First-principles data

| Crystal | Symmetry | System | Theory | Remark | Result | lab value |
|---|---|---|---|---|---|---|
| As1 S1 | C2/c, no. 15 | at 1.5 GPa | DFT-LDA | doubtful | electron effective mass m* 0.40 mₑ | - |
| M'-type YTaO$_4$ | - | +2.4% shear strain between [010] and [001] | GGA-PBEsol | - | electron effective mass m* 1.64 mₑ | - |
| Re1 Se4 Ti1 | Cmmm, no. 65 | - | r2SCAN+rVV10 | - | density of states N(E) averaged over approximately E$_F$ ± 0.2 eV 0.793 states/eV per atom | - |
| Au3Ag4Ni2In3 | P3m1 | - | SevenNet-l3i5 (machine-learned potential) | - | mean atomic volume 18.2 Å³ per atom | - |
| Nb3MoAl2B2 | P3m1 | - | PET-OMat-S (machine-learned potential) | - | mean atomic volume 15.0 Å³ per atom | - |
| Bi1 Cs1 In1 Na1 | R3m, no. 160 | - | HSEsol | - | calculated E$_{gap}$ 0.64 eV | - |
| Nb1 Re1 Se4 | - | 2D slab | r²SCAN | - | E$_{vac}$ − E$_{VBM}$ 5.52 eV | - |
| Mg2 Pb1 Te4 Zn1 | Cm, no. 8 | on the lattice of Mg2CdZnTe4 | HSE | - | calculated E$_{gap}$ 1.11 eV | - |
| Br1 Cl1 F1 H3 Pb1 | Pnma, no. 62 | at 1 GPa | r2SCAN+D3(BJ) | without LO-TO splitting | highest-frequency Γ mode without LO–TO splitting 1945 cm^-1 | - |
| CrMn2Pd | Fm-3m | - | PBEsol+SOC | doubtful | magnetic moment 1.18 Bohr magnetons per atom | - |
| Pd4NiCuSn2 | Pmmm | +4.5% shear strain between [010] and [001] | MS-PBEl | - | density of states N(E) averaged over approximately E$_F$ ± 0.2 eV 0.393 states/eV per atom | - |
| Pd2CdIn5 | Amm2 | at 2 GPa | WC | - | density of states N(E) averaged over approximately E$_F$ ± 0.2 eV 0.327 states/eV per atom | - |
| ordered Ga$_{0.625}$Al$_{0.375}$P | Amm2, no. 38 | -2% uniaxial strain along [001] | GGA-PBEsol | - | E$_{strained}$ − E$_{unstrained}$ 2.339 meV/atom; stress along the uniaxial loading direction (positive for tension) -1.757 GPa | - |
| Ag1 Ca2 Lu1 Te4 | P2/m, no. 10 | - | PET-MAD-S 1.6 (machine-learned potential) | - | mean atomic volume 30.1 Å³ per atom | - |
| ordered AlTe$_{0.5}$S$_{0.5}$ | P4/mmm, no. 123 | - | MACE-MPA-0 (machine-learned potential) | - | Hill shear modulus 26.37 GPa; VRH Young's modulus 67.04 GPa; single-crystal elastic constant C11 91.87 GPa; single-crystal elastic constant C12 51.83 GPa; single-crystal elastic constant C13 14.01 GPa; single-crystal elastic constant C33 99.50 GPa | - |
| TiNiCu4Al2 | Pmmm | +1% biaxial strain in the (010) plane | HSE | - | mean atomic volume 13.1 Å³ per atom | - |
| C4 Ge1 Hf4 Sn1 | I-4, no. 82 | - | HSE | - | calculated smallest direct gap 1.135 eV | - |
| In3P2Sb | I4/mmm | - | MACE-MPA-0 (machine-learned potential) | - | mean atomic volume 23.7 Å³ per atom | - |
| CuInTe2 | I-42d | -2% biaxial strain in the (001) plane | HSE | - | calculated E$_{gap}$ 1.01 eV | unstrained CuInTe2 (I-42d): band gap 0.95 eV |
| As5 Ga6 N1 | P3m1, no. 156 | - | HSE | doubtful: it includes the strain energy of another functional's geometry | heat of formation -0.30 eV atom⁻¹ | - |
| C3HFTe3 | P21/c | at 4 GPa | r2SCAN+D3(BJ) | - | crystal density 5.426 g/cm^3; avg. NN distance r$_{NN}$ 1.661 Å; average distance from the F site to the atoms in its nearest-neighbour shell 1.359 Å | - |
| Hf3 N8 Si3 | R3, no. 146 | - | MS2 | - | mean atomic volume 11.5 Å³ per atom | - |
| B2 O6 Pb1 Sr1 | R-3, no. 148 | - | BLYP | - | electron effective mass m* 0.98 mₑ | - |
| Ag1 S1 Se1 Y1 | P2$_1$, no. 4 | at 2 GPa | GGA-PBEsol | - | mean atomic volume 21.5 Å³ per atom | - |